Computed values

SevenNet-l3i5 (machine-learned potential) predicts that rhombohedral GeSiO$_4$ in R$\bar{3}$m has a formation energy of -2.14 eV/atom.
DFT-LDA predicts that orthorhombic SnSi$_3$Ge$_4$ in Pmm2 (remark: doubtful: it includes the strain energy of another functional's geometry) has a formation energy of 0.05 eV/atom.
DFT-LDA predicts that rhombohedral CdMgSSe in R3m has a formation energy of -1.01 eV/atom.
PET-MAD-S 1.6 (machine-learned potential) predicts that tetragonal SiS$_2$ in P4$_2$/nmc (remark: doubtful: it includes the strain energy of another functional's geometry) has a formation energy of -0.72 eV/atom. In experiments on SiS2 (Ibam), the formation enthalpy is -250.6 kJ/mol (298 K).
PET-OMat-S+D3(BJ) (machine-learned potential) predicts that YSc2In3N6 in Cm has a formation energy of -0.93 eV/atom.
PET-OMat-S (machine-learned potential) gives Ga2NAs in Pm a formation energy of -0.13 eV/atom.
RPBE gives tetragonal FeSn$_2$ in P4/mmm a formation energy of 0.16 eV/atom.
DFT-LDA predicts that hexagonal SnZrS$_2$Te$_2$ in P$\bar{6}$m2 has a formation energy of -0.49 eV/atom.
DFT (r2SCAN) predicts that trigonal SiSn in P3m1 (remark: doubtful: it includes the strain energy of another functional's geometry) has a formation energy of 0.22 eV/atom.
revPBE gives B20 NiSi (remark: doubtful: it includes the strain energy of another functional's geometry) a formation energy of -0.37 eV/atom. When NiSi (Pnma) is measured, the formation enthalpy is -86.3 kJ/mol.
DFT (PBE) predicts that orthorhombic BaTiO$_3$ has a formation energy of -3.11 eV/atom. Experiment gives BaTiO3 (P4mm) a formation enthalpy of -1660 kJ/mol, or -3.441 eV/atom (298 K, Barin's thermochemical tables).
PET-OMAD-S (machine-learned potential) predicts that InScSe2 in I4/mcm has a formation energy of -1.00 eV/atom.